Calculated properties

PBEsol predicts that TiCo₆Ge₆ (P6/mmm, hexagonal) has an atomic volume of 12.4 Å^3/atom. MACE-MPA-0 (machine-learned potential) predicts that TiSn₃O₈ (P3m1, trigonal) has an atomic volume of 28.7 Å^3/atom. PBEsol+D3 gives Ga₃As₂Sb (Imm2, orthorhombic) an atomic volume of 24.6 Å^3/atom. r2SCAN predicts that Cd4MgZn3Se3Te5 (Pm) has an atomic volume of 29.9 Å^3/atom. PBEsol gives YAuGe (P6₃mc, hexagonal) an atomic volume of 20.3 Å^3/atom. In the lab, it shows a volume of 20.52 Å³/atom (diffraction). r2SCAN gives Sn3ZnO4 (P-1) an atomic volume of 17.7 Å^3/atom. LDA gives NaInS2 (R-3m) an atomic volume of 20.2 Å^3/atom. Experimentally, it has a volume of 20.76 Å³/atom (diffraction). SevenNet-0 (machine-learned potential) predicts that brookite TiO₂ (Pbca, orthorhombic) has an atomic volume of 11.1 Å^3/atom. Experimentally, TiO2 (Pbca) has a volume of 10.72 Å³/atom (diffraction). SevenNet-0 (machine-learned potential) predicts that Li₃Ga₂AlSO₅ (P1, triclinic) has an atomic volume of 10.1 Å^3/atom. PET-OMAD-S (machine-learned potential) predicts that ordered Al₀.₇₅Ga₀.₂₅N (P4̄3m, cubic) has an atomic volume of 10.7 Å^3/atom. PBE+D3(BJ) predicts that ordered Al₀.₇₅Ga₀.₂₅As (P4̄3m, cubic) has an atomic volume of 23.2 Å^3/atom. PET-OMAD-S (machine-learned potential) predicts that CSi₃ (R3̄, rhombohedral) (remark: doubtful: the cells may differ in a second way, such as a distortion that only some of them made, so their differences needn't come from the stated change) has an atomic volume of 13.3 Å^3/atom. PBEsol predicts that Mn2CuAuIn8 (P422) (remark: not the ground state) has an atomic volume of 20.4 Å^3/atom. MEAM (force field) gives W (Im-3m) an atomic volume of 15.8 Å^3/atom. As measured, it has a volume of 15.85 Å³/atom (diffraction). EAM (force field) gives TaTi (Pm3̄m, cubic) an atomic volume of 17.8 Å^3/atom. r2SCAN gives In₅GaSb₅As (Cm, monoclinic) an atomic volume of 33.0 Å^3/atom. PBEsol gives ordered Cd₀.₅Zn₀.₅S (P3m1, trigonal) an atomic volume of 21.8 Å^3/atom. PBEsol gives WVO4 (Pmn21) an atomic volume of 10.4 Å^3/atom. LDA gives Zr₂Si₂SO₇ (Cm, monoclinic) an atomic volume of 11.8 Å^3/atom. PET-OMAD-S (machine-learned potential) gives Pb₃SiGe₂Sn₂ (Fmm2, orthorhombic) an atomic volume of 31.8 Å^3/atom. PET-OMat-S (machine-learned potential) gives Na (Im-3m) an atomic volume of 36.9 Å^3/atom. When Na (Im-3m) is measured, the volume is 37.98 Å³/atom (78 K, diffraction). r2SCAN gives SnSiGe8C2 (Cm) an atomic volume of 19.6 Å^3/atom. MACE-MPA-0 (machine-learned potential) gives ordered K₀.₅Na₀.₅Ta₀.₅Nb₀.₅O₃ (Pmmm, orthorhombic) an atomic volume of 13.0 Å^3/atom. PBE predicts that Hf2RuNi (Fm-3m) has an atomic volume of 16.8 Å^3/atom. PET-OMAD-S (machine-learned potential) gives rock-salt ZrN an atomic volume of 11.8 Å^3/atom. Measurements on it find a volume of 11.99 Å³/atom (diffraction). rev-vdW-DF2 gives Te (P4/mmm, tetragonal) an atomic volume of 33.3 Å^3/atom. Experiment gives Te (P3121) a volume of 34.00 Å³/atom (diffraction). PET-OMAD-S (machine-learned potential) gives W₃Ta₃B₂P₂ (Amm2, orthorhombic) an atomic volume of 13.1 Å^3/atom. r2SCAN predicts that molybdomenite (PbSeO₃) has an atomic volume of 16.0 Å^3/atom. Experiment gives it a volume of 15.93 Å³/atom (diffraction). SevenNet-0 (machine-learned potential) gives wurtzite CdTe (P6₃mc, hexagonal) an atomic volume of 36.4 Å^3/atom. When CdTe (F-43m) is measured, the volume is 34.01 Å³/atom (diffraction). r2SCAN+D3(BJ)-ATM gives stishovite (SiO₂) an atomic volume of 7.7 Å^3/atom. Experimentally, it has a volume of 7.75 Å³/atom (diffraction). PBEsol gives B2 NiMn (Pm3̄m, cubic) an atomic volume of 11.9 Å^3/atom. As measured, NiMn (Pm-3m) has a volume of 13.23 Å³/atom (diffraction). PBEsol gives V₂NbWO₈ (Imm2, orthorhombic) an atomic volume of 10.6 Å^3/atom.